Computed values

[r2SCAN+rVV10] LiPuH2Cl8 (P-1): average volume per atom = 23 A^3/atom
[r2SCAN] TiHg (P4/mmm): average volume per atom = 19 A^3/atom [observed: volume 18.29 Å³/atom (diffraction)]
[r2SCAN] GdHS (P63/mmc): average volume per atom = 16 A^3/atom
[r2SCAN] SrAl2TiO6 (C2/c): average volume per atom = 13 A^3/atom
[r2SCAN] Pd5AgZn4 (P4/mmm): average volume per atom = 14 A^3/atom
[r2SCAN+rVV10] NaPu2Br6 (R3): average volume per atom = 34 A^3/atom
[r2SCAN] Na₃FeSn₃S₈ (R3̄m, #166): average volume per atom = 22 A^3/atom
[r2SCAN+rVV10] Hg₃PCl₃ (P3̄m1, #164): average volume per atom = 26 A^3/atom
[r2SCAN+rVV10] ordered Cs₀.₅Na₀.₅Sb (Pnma, #62): average volume per atom = 38 A^3/atom
[r2SCAN+U] CoPO4 (P21/c): average volume per atom = 14 A^3/atom
[r2SCAN] SrAg₆In₆ (Immm, #71): average volume per atom = 21 A^3/atom
[r2SCAN] Ba₂AuF₆ (Cmce, #64): average volume per atom = 17 A^3/atom
[r2SCAN] SrRhPdGa2 (P4/nmm): average volume per atom = 19 A^3/atom
[r2SCAN] Mn₂Pd₆Au (Fmmm, #69): average volume per atom = 15 A^3/atom
[r2SCAN] Rb₂AlH₂F₃ (Cmmm, #65): average volume per atom = 18 A^3/atom
[r2SCAN] Mg₂Rh₂Zn (P4/mbm, #127): average volume per atom = 16 A^3/atom